## Ba₄Nb₂O₉ in P321, No. 150
HSE06 results
net spin moment: 0.00 μB/atom

## AsTeSe₂ in P1, No. 1
rev-vdW-DF2 results
net spin moment: 0.00 μB/atom

## Ag2MgSiTe4 in I-4
r²SCANh results
net spin moment: 0.00 μB/atom

## Na₂Bi₄O₇ in P1̄, No. 2
r²SCAN+rVV10 results
net spin moment: 0.00 μB/atom

## 2H-NbSe₂ in P6₃/mmc, No. 194
r²SCAN results
remark: the magnetic order is undecided
net spin moment: 0.30 μB/atom

## Mg2BiN in R-3m
r²SCAN results
net spin moment: 0.00 μB/atom

## GdFeO3-type BiMnO₃
r²SCAN+U results
net spin moment: 0.80 μB/atom
expt.: BiMnO3 (monoclinic distorted perovskite, C2/c): saturation moment per atom = 0.72 μB (ceramic, 5 K, magnetometry)

## ScMoGe in P-62m
r²SCAN results
remark: the magnetic order is undecided
net spin moment: 0.26 μB/atom

## AgIn5Te8 in P-42m
r²SCAN results
net spin moment: 0.00 μB/atom

## TlZrF₅ in P2₁/c, No. 14
r²SCAN+rVV10 results
net spin moment: 0.00 μB/atom

## SrBi₂O₄ in C2/m, No. 12
r²SCAN+rVV10 results
net spin moment: 0.00 μB/atom

## MgBe₂N₂ in P3̄m1, No. 164
r²SCANh results
net spin moment: 0.00 μB/atom